First-principles data

formula & symmetry & lab value & functional & result \\
\hline
BaNiCo2Cl8 & P-3 & - & DFT-HSE06 & calculated direct band gap 4.39 eV \\
Co$_{2}$MnTi$_{3}$P$_{6}$O$_{24}$ & P1 & - & DFT-HSE06 & calculated direct band gap 2.16 eV \\
LaLi$_{2}$NaP$_{2}$ & P$\bar{3}$m1 & - & DFT-HSE06 & calculated direct band gap 1.74 eV; calculated band gap including spin-orbit coupling 1.21 eV \\
LaKGeSe$_{4}$ & P2$_{1}$ & - & DFT-HSE06 & calculated direct band gap 2.59 eV; calculated band gap including spin-orbit coupling 2.46 eV \\
BiAgCs$_{2}$Br$_{6}$ double perovskite & - & band gap = 2.3 eV (cubic double perovskite, powder, UV-Vis absorption); BiAgCs2Br6 (Fm-3m): smallest direct gap = 2.5 eV (film, optical absorption) & DFT-HSE06 & calculated direct band gap 3.20 eV; calculated band gap including spin-orbit coupling 1.75 eV; calculated direct band gap with SOC 2.37 eV \\
C$_{14}$H$_{9}$ClN$_{4}$O$_{2}$ & P2$_{1}$ & - & DFT-HSE06 & calculated direct band gap 3.01 eV; calculated band gap including spin-orbit coupling 3.01 eV \\
NaAgIrCl6 & P-31c & - & DFT-HSE06 & calculated direct band gap 0.85 eV \\
monoclinic Ni1 Rb1 S3 Y1 & P2$_{1}$/m, #11 & - & DFT-HSE06 & calculated direct band gap 1.98 eV \\
ZnSrTl$_{2}$F$_{6}$ & C2/m & - & DFT-HSE06 & calculated direct band gap 5.28 eV; calculated band gap including spin-orbit coupling 5.08 eV; calculated direct band gap with SOC 5.08 eV \\
SnOHCl & C2/m & - & DFT-HSE06 & calculated direct band gap 3.29 eV; calculated band gap including spin-orbit coupling 3.23 eV; calculated direct band gap with SOC 3.26 eV \\
C22H20F12HgN4P2 & P-1 & - & DFT-HSE06 & calculated direct band gap 4.77 eV; calculated band gap including spin-orbit coupling 4.69 eV; calculated direct band gap with SOC 4.71 eV \\
NpBiCl$_{2}$F$_{6}$ & Pmmn & - & r2SCAN+rVV10 & calculated direct band gap 1.33 eV; calculated band gap including spin-orbit coupling 1.11 eV \\